Calculated properties

At the DFT-HSE06 level, CsBrCl2 (P63/mmc) shows a crystallographic density D_x of 2.264 g/cm^3, a mean nearest-neighbour (NN) spacing of 2.675 angstrom, a unit-cell edge length a of 5.713 angstrom, a lattice parameter c of 14.72 angstrom and an average Cl nearest-neighbor distance of 2.386 angstrom.
According to DFT-PBEsol, Sb substituting for Ga in Heusler Co2MnGa (Fm-3m) (1 in 8) has a substitution energy E_sub of 0.58 eV.
At the DFT-PBEsol level, monoclinic Rb₁₉BaCu₄Sb₈ (Cm, monoclinic) shows a unit-cell edge length a of 20.18 angstrom, a b lattice parameter of 12.21 angstrom and a lattice parameter c of 12.06 angstrom.
According to DFT-HSE06, a neutral O vacancy (4-fold site) in K2Pb2Ge2O7 (P-3) (26-atom cell, from the pure elements) has a defect formation enthalpy ΔH_f of 3.48 eV.
At the DFT-PBEsol level, a (101) slab of tetragonal Nb₅Mo₄Fe (P4/mmm, tetragonal) (9.3 Å thick film) shows a work function Φ of 3.60 eV.
At the BEEF-vdW level, triclinic V₉Te₅Se₃ (P1, triclinic) shows a calculated band-gap energy of 0.00 eV.
According to DFT-r2SCAN, monoclinic LaPdAuSn₂ (P2₁/m, monoclinic) has an average volume per atom of 23.4 Å³/atom.
At the HSE12+SOC level, a (010) slab of orthorhombic SrHOI (Pnma, orthorhombic) (4.2 Å thick film) shows a calculated band-gap energy of 5.14 eV.
At the DFT-r2SCAN level, a (112̄0) slab of hexagonal RuPt (P6̄m2, hexagonal) (5.5 Å thick film) shows a work function Φ of 4.93 eV.
According to DFT-r2SCAN, tetragonal IrCuZnGa (I4̄m2, tetragonal) has a calculated band-gap energy of 0.00 eV.
At the DFT-HSE06 level, a substitutional antimony impurity at the silicon site in hexagonal ordered Sn₀.₅Ge₀.₂₅Si₀.₂₅ (P6̄m2, hexagonal) (substituted fraction x = 1/8) (remark: doubtful) shows a substitution energy E_sub of 0.44 eV.
At the DFT-r2SCAN level, a (010) slab of monoclinic GdTaO₄ (P2/c, monoclinic) (16.4 Å thick film) shows a net magnetic moment μ of 1.17 μ_B/atom.
According to MGGAC, a (101̄0) slab of hexagonal Sc₆RuP₂ (P6̄2m, hexagonal) (18.5 Å thick film) has a work function Φ of 2.86 eV.
At the HSE03 level, rhombohedral perovskite BiAlO₃ shows a calculated band-gap energy of 3.79 eV.
At the DFT-PBEsol level, Zr3O (R-3c) shows a formation enthalpy of -1.50 eV atom⁻¹.
According to HSEsol+SOC, the (100) surface of Ta3WMo2 (Cmmm) (9.2 Å film) (remark: doubtful: it includes the strain energy of another functional's geometry) has an E_surf of 3.05 J/m2.
At the r2SCAN+rVV10 level, a sheet of Hf2VS6 (R-3) (1 layer) shows a work function Φ of 6.34 eV.
At the DFT-HSE06 level, neutral interstitial hydrogen in orthorhombic Zr₂TiN (Immm, orthorhombic) (36-atom supercell) shows a D(E) averaged from about 0.4 eV below to about 0.4 eV above E_F of 0.450 states/eV per atom.
According to HISS, Cr substituting for Fe in CaMnFeSi2 (I-4m2) (1 in 5) has a D(E) averaged from about 0.4 eV below to about 0.4 eV above E_F of 0.357 states/eV per atom, a spin polarization ratio near the Fermi energy of 1.98 %, a M_tot per cell of 31.43 μB and a largest local magnetic moment (spin contribution) of 3.811 μB.
According to DD-RSH-CAM, a substitutional nitrogen impurity at the oxygen site (site 6 of 6) in monoclinic SrO₆Br₂ (Cc, monoclinic) (substituted fraction x = 1/24) (remark: doubtful) has a calculated largest gap near E_F of 5.251 eV.
According to r2SCANh, a substitutional tellurium impurity at the sulfur site in tetragonal ordered Cd₀.₂₅Zn₀.₇₅S₀.₅Se₀.₅ (P4̄m2, tetragonal) (substituted fraction x = 1/8) has a calculated largest gap near E_F of 2.217 eV and a calculated gap between the highest occupied and lowest unoccupied levels of 2.217 eV.
At the HSE06@PBE level, neutral interstitial argon in tetragonal ordered In₀.₅Al₀.₅P (P4̄m2, tetragonal) (32-atom supercell) shows a calculated largest gap near E_F of 2.254 eV and a calculated gap between the highest occupied and lowest unoccupied levels of 2.254 eV. Measurements on In0.5Al0.5P (zincblende random alloy, F-43m) find a smallest direct gap of 2.6 eV (film, low-temperature optical absorption).
According to DFT-r2SCAN, a (100) slab of tetragonal La₂Pd₂In (P4/mbm, tetragonal) (3.9 Å thick film) has a work function Φ of 2.54 eV.
According to DFT-PBEsol, the (001) surface of CdGeO3 (C2/c) (5.3 Å film) has an electron affinity (EA) of 4.80 eV.
According to DFT-PBEsol, a (110)-cut slab of RbScO₂ (~10 Å thick, indexed on the ordered crystal's axes, outermost Rb replaced by Na) has a mean nearest-neighbour (NN) spacing of 2.079 angstrom, a thickness excluding van der Waals radii of 8.768 angstrom and a nearest-neighbour distance from a substitution site to the rest of the slab of 2.202 angstrom.
According to PET-OMat-S (machine-learned potential), cubic ordered Mg₀.₂₅Cd₀.₇₅S (P4̄3m, cubic) has an average volume per atom of 25.4 Å³/atom.
At the DFT-HSE06 level, a substitutional selenium impurity at the oxygen site (next to 2 Al and 1 Ti) in β-Al₂TiO₅ (substituted fraction x = 1/30) shows a unit-cell edge length a of 3.465 angstrom, a b lattice parameter of 9.650 angstrom, a lattice parameter c of 10.21 angstrom, an average bond length at the dopant site (3 nearest neighbors) of 2.353 angstrom and a relative change in volume per atom of 5.448 %.
At the DFT-r2SCAN level, a (010) slab of monoclinic Ca₃Ni₂Sn₄ (C2/m, monoclinic) (9.1 Å thick film) shows an E_surf of 0.88 J/m2.
At the optB88-vdW level, a (001) slab of orthorhombic Ca₃RhCu (Pmmn, orthorhombic) (6.5 Å thick film) shows a work function Φ of 3.50 eV.
According to AM05, a substitutional germanium impurity at the gallium site in cubic Ir₂ZnGa (Fm3̄m, cubic) (substituted fraction x = 1/8) (remark: doubtful: it includes the strain energy of another functional's geometry) has a substitution energy E_sub of 0.13 eV.
At the DFT-r2SCAN level, hexagonal Nb₂CP (P6₃/mmc, hexagonal) shows a D(E) averaged from about 0.4 eV below to about 0.4 eV above E_F of 0.322 states/eV per atom.
At the PBEsol+D3(BJ) level, a (100) slab of orthorhombic ZnP₂ (Pna2₁, orthorhombic) (4.6 Å thick film) shows a calculated smallest direct gap of 1.861 eV. When bulk ZnP2 (P41212) is measured, the smallest direct gap is 2.46 eV (optical spectra).